First-principles data

formula	symmetry	system	measured	functional	remark	result
rock-salt CrN	-	-	-	PBEsol	not the ground state	net spin moment 0.92 μ_B/atom
Ti4C3N	R-3m	under biaxial strain of -1% in the (0001) plane	-	PBE	-	density of states within about 0.2 eV of the Fermi energy 0.218 states/eV per atom; total energy per atom referenced to zero strain 3.824 meV per atom; average of the two in-plane principal stresses (tension taken as positive) -5.975 GPa
Mo3Ni2P	Fd-3m	-	-	PBE	-	maximum site-projected spin moment 0.000 Bohr magnetons
HfO2	Pca2_1	-	HfO2 (P21/c): volume 11.53 Å³/atom (diffraction)	MACE-MPA-0+D3(BJ) (machine-learned potential)	-	average volume per atom 11.1 A^3/atom
Lu2PtCoC2	Pmmm	-	-	PBEsol	-	calculated bandgap 0.00 eV
Co3Ag2Cu	P3m1	under biaxial strain of +1.6% in the (0001) plane	-	PBE	-	density of states within about 0.4 eV of the Fermi energy 0.855 states/eV per atom; spin polarization around the Fermi energy -61.41 %; maximum site-projected spin moment 1.754 Bohr magnetons; total energy per atom referenced to zero strain 5.731 meV per atom; average of the two in-plane principal stresses (tension taken as positive) 4.018 GPa
NbWCo4	F-43m	-1.5% [001] uniaxial strain	-	PBEsol	-	theoretical density 11.98 g/cm^3; mean NN distance 2.440 angstrom; shortest Co nearest-neighbour distance 2.311 angstrom; longest Co–neighbour distance in the first coordination sphere 2.344 angstrom; average transverse strain 0.484 %
IrPtAgAl	P4mm	-	-	PBE	-	bulk modulus B 162 GPa
KAlF4	I-4m2	strained +1.5% in shear between [100] and [001]	-	PBEsol	-	calculated smallest direct gap 6.394 eV
ordered Sn0.2Si0.8C	Imm2	under biaxial strain of -4.5% in the (001) plane	-	HSE06@PBE	-	calculated smallest direct gap 1.954 eV
ordered AlSeCl0.5Br0.5	Pmm2	+2.4% equibiaxial strain in (001), other strain components zero	-	PBE+D3(BJ)	-	total (electronic + ionic) dielectric constant 25.3
Sr3Nb2S7	C2/m	pressurized to 0.5 GPa	-	PBEsol	-	density of states within about 0.4 eV of the Fermi energy 0.271 states/eV per atom
GdAuIn	P-62m	-	-	PBEsol	-	net spin moment 2.37 μ_B/atom
TiPt3Si4	Pm	-	-	PBEsol	-	density of states within about 0.2 eV of the Fermi energy 0.566 states/eV per atom
Sc2CS	R3m	-	-	PET-MAD-S 1.6 (machine-learned potential)	-	second-order elastic constant C44 9.86 GPa
TiNbGe2Si2	C2	under biaxial strain of +1.6% in the (100) plane	-	PBE	-	average volume per atom 15.8 A^3/atom